tetragonal Mg2PtPd (P4/mmm) / MS1 / formation enthalpy -0.83 eV per atom
SnS (P3m1), +1.5% biaxial strain in the (0001) plane, other dimensions held / rev-vdW-DF2 (remark: doubtful: it relaxed to a cell whose proportions differ from the given one's by over 8%) / strain energy Es 2.466 meV per atom / average in-plane normal stress (+ tensile, − compressive) 1.020 GPa
tetragonal NbCr7 (I4/mmm) / PBEsol+SOC / computed band gap Eg 0.00 eV
orthorhombic Pt5Cu (Cmmm) / LDA (remark: doubtful: it includes the strain energy of another functional's geometry) / formation enthalpy -0.06 eV per atom
tetragonal Mg3RhAg2 (P4/mmm) / PBEsol / formation enthalpy -0.32 eV per atom
orthorhombic ZnAs (Pbca) / PBEsol / computed band gap Eg 0.21 eV [measured: band gap 0.9 eV (diffuse reflectance)]
tetragonal AuCd2GaO4 (I-42m) / r2SCAN / density ρ 7.718 g/cm^3 / mean NN distance 2.001 Å / unit-cell parameter a 5.163 Å / lattice parameter c 8.969 Å / ⟨d⟩ from the Au site to its 4 NNs 2.388 Å
cubic Mg2Si (Fm-3m), ε_biax = -1% in the (111) plane / sX-LDA / computed band gap Eg 0.22 eV [measured: unstrained Mg2Si (antifluorite, Fm-3m): band gap 0.77 eV (0 K)]
WTi2Pt (P4/mmm) / LDA / C13 181.1 GPa / C33 328.3 GPa / C44 86.15 GPa / VRH Poisson's ratio 0.327 / longitudinal wave speed cL in a polycrystal 5.145 km s⁻¹ / polycrystalline transverse sound velocity 2.611 km s⁻¹
orthorhombic InGa4N5 (Imm2) / PET-OMat-S (machine-learned potential) (remark: without LO-TO splitting) / maximum zone-center phonon frequency (no LO-TO splitting) 649 cm-1
Mg3Hg2ZnS6 (P3m1) / PBEsol / θD from the mean sound velocity 236.8 K
Pb3Cd2SeTe4 (R-3m) / optB88-vdW / computed lowest direct band-gap energy E_dir 0.744 eV
NbIrCuPt (Pmmm) / PBEsol / VRH Poisson's ratio 0.370 / longitudinal wave speed cL in a polycrystal 4.811 km s⁻¹ / polycrystalline transverse sound velocity 2.188 km s⁻¹ / θD from the mean sound velocity 301.6 K
Pd4Te (P-421c) / HSE12 / cell volume per atom 17.0 Å³/atom
tetragonal GaAlN2 (P4/mmm) / PBEsol (remark: without LO-TO splitting) / maximum zone-center phonon frequency (no LO-TO splitting) 642 cm-1
tetragonal TiNb5W2Al4 (I4mm), [110]–[001] shear strain: +3.6% / r2SCAN / mean NN distance 2.756 Å / shortest Ti–neighbor distance in the first coordination shell 2.758 Å / distance from Ti to its farthest first-shell neighbor 3.357 Å
In2Al5As4Bi3 (R3m), -1.6% uniaxial strain along [1-100] / r2SCAN (remark: without LO-TO splitting) / maximum zone-center phonon frequency (no LO-TO splitting) 364 cm-1
cubic Rb2NaIrCl6 (Fm-3m) / PBEsol / mh* (harmonic average over directions) 2.158 m₀ / G_VRH 12.27 GPa / polycrystalline Young's modulus (Hill) 31.58 GPa / C11 49.70 GPa / C12 12.23 GPa / C44 9.18 GPa
tetragonal BeZn2 (I4/mmm) / r2SCAN (remark: doubtful) / Fermi-surface average of vF 11.29 10⁵ m/s
monoclinic BiSbAlS4Br (Cm) / rVV10 / frequency of the lowest Γ-point optical mode (negative values denote imaginary frequencies) 48.91 cm-1
trigonal CsPbO6I (P312), pressurized to 20 GPa / LDA (remark: doubtful) / one-third of the trace of the high-frequency dielectric tensor 4.320 / orientationally averaged refractive index in the long-wavelength limit 2.079
cubic MgYAu2 (Fm-3m) / LDA / density of states within about 0.2 eV of the Fermi energy 0.522 states/eV per atom / Fermi-surface average of vF 7.329 10⁵ m/s / G_VRH 20.55 GPa / polycrystalline Young's modulus (Hill) 57.87 GPa / C11 133.8 GPa / C12 89.93 GPa
In4AlSb3P2 (Cm), +0.5% biaxial strain in the (001) plane / r2SCAN / computed band gap Eg 0.42 eV
tetragonal MgAg2SnTe4 (I-42m) / r2SCAN / formation enthalpy -0.38 eV per atom
orthorhombic TaNb2 (Cmmm) / PET-OMat-S (machine-learned potential) / cell volume per atom 18.3 Å³/atom
monoclinic PbHgTeSe (Cm) / B1WC / computed band gap Eg 1.42 eV
PtAuSn4 (P4/mmm) / r2SCAN+SOC / computed band gap Eg 0.00 eV
trigonal Zr3CN2 (P-3m1) / mBEEF (remark: doubtful: it includes the strain energy of another functional's geometry) / formation enthalpy -1.61 eV per atom
zinc-blende SiGe (F-43m) / HSEsol / computed band gap Eg 1.07 eV [measured: Si0.5Ge0.5 (alloy, amorphous): optical gap 1.43 eV (film, hydrogenated a-Si,Ge:H, about 50 at.% Ge, magnetron sputtered, Tauc plot)]
tetragonal K2TeBr4I2 (I4/m), constrained to the Rb2TeBr4I2 lattice / HSE06 / computed band gap Eg 2.58 eV
Si (Ia-3), +2.4% uniaxial strain along [111], other dimensions held / LDA / strain energy Es 5.502 meV per atom / stress along the uniaxial loading direction (positive for tension) 4.024 GPa
monoclinic CdZn3Se2Te2 (Pm), ε_biax = -3.6% in the (010) plane / PBEsol / strain energy Es 20.85 meV per atom / average in-plane normal stress (+ tensile, − compressive) -3.498 GPa